orthorhombic LiAg₂F₄ [Fddd] / DFT-r2SCAN / volume: 13.3 Å^3/atom
rhombohedral TlReCl₆ [R3̄] / r2SCAN+rVV10 / volume: 24.8 Å^3/atom
Y2Fe12Co5 [R-3m] / DFT-r2SCAN / volume: 13.5 Å^3/atom
hexagonal VRu₃ [P6₃/mmc] / DFT-r2SCAN / volume: 13.4 Å^3/atom
SrCoAgP [P4/nmm] / DFT-r2SCAN / volume: 20.1 Å^3/atom
trigonal HfRuI₆ [P3̄1m] / r2SCAN+rVV10 / volume: 35.6 Å^3/atom
tetragonal Hf₃VRh₂ [P4/mmm] / DFT-r2SCAN / volume: 17.5 Å^3/atom
Gd-211 (Gd-211) / DFT-r2SCAN / volume: 14.1 Å^3/atom; vs expt.: volume 14.16 Å³/atom (diffraction)